Calculated properties

In$_{4}$GaAlP$_{6}$ (Cm, monoclinic) | PBEsol | lattice parameter along the a axis 17.70 Å | unit-cell parameter b 4.052 Å | unit-cell edge length c 8.104 Å | calculated density 4.355 g/cm3 | average nearest-neighbour interatomic distance 2.459 Å | β angle of the conventional unit cell 103.2 °
SbAlPAs (Cc, monoclinic) | PET-OMat-S (machine-learned potential) (remark: doubtful: it relaxed to a cell whose proportions differ from the given one's by over 8%) | lowest zone-centre optic mode frequency (negative when imaginary) 46.59 cm-1
Ge3Hf3N8 (P-6) | PBE (remark: doubtful) | ΔE$_{f}$ -0.63 eV atom⁻¹
HgZnSe2 (R3m) | r²SCAN+D3(BJ) | calculated density 6.876 g/cm3 | average nearest-neighbour interatomic distance 2.496 Å | lattice parameter along the a axis 4.148 Å | unit-cell edge length c 20.61 Å | d$_{min}$(Hg–any atom) 2.629 Å
galaxite (manganese(II) aluminate), -1.6% (001) biaxial strain | r2SCAN | largest local spin magnetic moment μ$_{spin}$ 4.433 Bohr magnetons | strain energy E$_{s}$ 4.291 meV atom⁻¹ | mean in-plane normal stress in the tension-positive convention -4.245 GPa; vs lab value: unstrained MnAl2O4 (spinel, Fd-3m): ordered moment = 3.58 μB (for Mn, 4.2 K, tetrahedral site, inversion 0.042, not corrected for inversion, neutron diffraction)
ordered Sn$_{0.5}$Si$_{0.5}$O$_{2}$ (P2$_{1}$/c, monoclinic) | SevenNet-l3i5 (machine-learned potential) | volume per atom 10.1 Å³ per atom
Pb$_{3}$HfTi$_{2}$O$_{9}$ (Pmm2, orthorhombic) | MACE-MPA-0 (machine-learned potential) (remark: without LO-TO splitting) | ω$_{max}$(Γ) 719 cm-1
stishovite (silicon(IV) oxide) (P4$_{2}$/mnm, tetragonal) | rSCAN (remark: doubtful: it includes the strain energy of another functional's geometry) | relative energy E$_{rel}$ (reference: Imma structure) 118.7 meV atom⁻¹
In3Ga2N2As3 (R3m) | PBE | ΔE$_{f}$ 0.07 eV atom⁻¹
Zn$_{2}$Hg$_{2}$Se$_{3}$Te (Pm, monoclinic), under 8 GPa | r2SCAN | calculated E$_{gap}$ 0.73 eV
SbVSe$_{4}$ (P$\bar{6}$m2, hexagonal), -2% (0001) biaxial strain | PBE+D3(BJ) | lattice parameter along the a axis 3.399 Å | unit-cell edge length c 13.01 Å | calculated density 6.232 g/cm3 | average nearest-neighbour interatomic distance 2.641 Å | shortest Se nearest-neighbour distance 2.511 Å | longest Se–neighbour distance in the first coordination sphere 2.770 Å
ordered Hf$_{0.5}$Ti$_{0.5}$W$_{2}$ (F$\bar{4}$3m, cubic), +1.5% shear, axes [001] and [110] | PBE | average nearest-neighbour interatomic distance 2.808 Å | shortest W nearest-neighbour distance 2.653 Å | longest W–neighbour distance in the first coordination sphere 2.684 Å
Pb$_{2}$FeTeO$_{6}$ (Fm$\bar{3}$m, cubic) | PBEsol (remark: doubtful) | DOS within ~0.2 eV of E$_{F}$ 0.216 states/eV per atom | DOS spin polarization near E$_{F}$ -87.30 %
TiW$_{2}$NbSi$_{4}$ (Pmm2, orthorhombic), -1% uniaxial strain parallel to [010] | BLYP (remark: doubtful: it relaxed to a cell whose proportions differ from the given one's by over 8%) | DOS within ~0.2 eV of E$_{F}$ 0.578 states/eV per atom | strain energy E$_{s}$ 0.200 meV atom⁻¹ | axial stress under uniaxial loading (tensile positive) -0.457 GPa
InGa$_{2}$AlO$_{6}$ (Cm, monoclinic) | PBE | volume per atom 11.6 Å³ per atom
MoSSe (P-6m2), +1.6% biaxial strain in the (0001) plane, other dimensions held | PBE+D3(BJ) (remark: without LO-TO splitting) | ω$_{max}$(Γ) 447 cm-1; vs lab value: MoSSe (Janus 2H-type monolayer, P3m1): highest zone-centre phonon = 441 cm⁻¹ (monolayer, 298 K, Raman)
V$_{5}$MoN$_{6}$ (P$\bar{6}$m2, hexagonal), at the lattice parameters of Nb$_{5}$MoN$_{6}$ | r2SCAN | average nearest-neighbour interatomic distance 2.195 Å | mean distance between the vanadium site and the 6 closest atoms 2.221 Å
MnNi (Amm2) | MEAM (force field) | volume per atom 11.7 Å³ per atom; vs lab value: MnNi (P4/mmm): volume = 11.89 Å³/atom (diffraction)
InB$_{2}$N$_{2}$P (Cm, monoclinic) | r2SCAN (remark: doubtful: it includes the strain energy of another functional's geometry) | ΔE$_{f}$ -0.24 eV atom⁻¹
K$_{3}$ClI$_{2}$ (P$\bar{3}$m1, trigonal), (11$\bar{2}$0) plane strained biaxially by +2.4%, remaining dimensions unchanged | PBEsol | calculated minimum direct energy gap 3.643 eV
TaZn$_{3}$ (Pm$\bar{3}$m, cubic) | LDA | DOS within ~0.2 eV of E$_{F}$ 0.292 states/eV per atom | mean carrier speed at the Fermi energy 6.227 10⁵ m/s | G$_{VRH}$ 101.9 GPa | VRH Young's modulus 255.8 GPa | elastic tensor component C$_{11}$ 268.6 GPa | elastic tensor component C$_{12}$ 126.4 GPa
Heusler Co$_{2}$MnSi, +4.5% shear, axes [110] and [001] | PBE | DOS within ~0.2 eV of E$_{F}$ 0.293 states/eV per atom | mean carrier speed at the Fermi energy 5.322 10⁵ m/s | DOS spin polarization near E$_{F}$ 99.21 % | largest local spin magnetic moment μ$_{spin}$ 2.835 Bohr magnetons; vs lab value: unstrained Co2MnSi (L21, Fm-3m): ordered moment = 3.6 μB (for Mn)
Si$_{2}$GeO$_{6}$ (C2, monoclinic), +1% uniaxial strain parallel to [010] | rigid-ion Morse (force field) | volume per atom 13.9 Å³ per atom
Pt2Co3Ni3 (P4mm), on the lattice of Fe2Co3Ni3 | LAK | net spin moment 1.10 μB per atom